At the DFT (r2SCAN) level, FeLiSi₂ (No. 225) shows a bulk modulus of 154 GPa.

According to DFT (r2SCAN), BePt4S5 (I-4m2) has a shear modulus of 39 GPa and a Young's modulus of 106 GPa.

According to DFT (r2SCAN), a RuSeTe(001) slab (No. 31) (remark: may be polar) has a surface energy of 1.07 J/m2.

At the hybrid DFT (HSE06) level, Ba₄Ge₂LiN₅O (No. 2) shows a computed band gap of 2.79 eV.

According to DFT (r2SCAN), a Mg₅Sb₁₂Sn₆Zn(106) slab (No. 82) (remark: may be polar) has a surface energy of 0.54 J/m2.

According to a learned potential, harmonic, on a structure that the potential relaxed and DFT didn't, sodium tetrafluoroberyllate (No. 40) (element: Na) has a lowest optical phonon at Γ (negative if imaginary) by a learned potential of 53 cm⁻¹, a highest phonon at Γ without the LO shift by a learned potential of 905 cm⁻¹, a lowest phonon among the waves that double the cell (negative if imaginary) by a learned potential of 12 cm⁻¹, a most imaginary phonon (negative, or 0 if there is none) by a learned potential of 0 cm⁻¹, a top of the phonon spectrum by a learned potential of 941 cm⁻¹ and a mean phonon frequency by a learned potential of 330 cm⁻¹.

At the HSE06+D3 level, platinum dioxide (No. 186) shows a computed least direct gap of 3.78 eV, a computed band gap with spin-orbit coupling of 3.22 eV, a density of 10.98 g/cm³ and an energy above competing phases of 86 meV/atom. Experiment gives PtO2 (P-3m1) a band gap of 1.8 eV (nanostructure, quoted from Jin et al.). Experiment gives PtO2 (phase not stated) a density of 10200 kg/m³ (298 K).

At the r²SCAN+rVV10 level, the (110) surface of SmHgW2O8 (P-1) shows a surface energy of 0.83 J/m2.

At the DFT (r2SCAN) level, IInSb₂Se₄ (No. 12) shows a volume of 29.2 Å³/atom.

At the hybrid DFT (HSE06) level, AlB₃N₃SbSiTe (No. 143) shows a computed least direct gap of 1.08 eV.

According to DFT (r2SCAN), kesterite Cu₂SiTe₄Zn has a density of 5.71 g/cm³, an energy above competing phases of 9 meV/atom and a cohesive energy of 3.11 eV/atom. Measurements on Cu2SiTe4Zn (tetragonal) find a density of 5.795 g/cm³ (from X-ray cell).

At the DFT (r2SCAN) level, a HN₂Nb₂Sc(011̄1) slab (No. 164) shows a work function of 3.07 eV.

At the DFT (r2SCAN) level, Au₃Mg₂MnSb₃ (No. 119) shows a formation energy of -0.39 eV/atom.

At the strained cells' stresses (r²SCAN+rVV10) level, BaP₂Sn (No. 122) (temperature: 600, bands: hse06, carriers: electrons, doping: 19) shows a longitudinal modulus, as AMSET was given it of 64 GPa.

At the DFT (r2SCAN) level, Mg2IrSn (P63/mmc) shows a bulk modulus of 103 GPa.

According to r²SCAN+U, Mg3MnO4 (R-3m) has a density of 4.10 g/cm³ and an energy above competing phases of 13 meV/atom.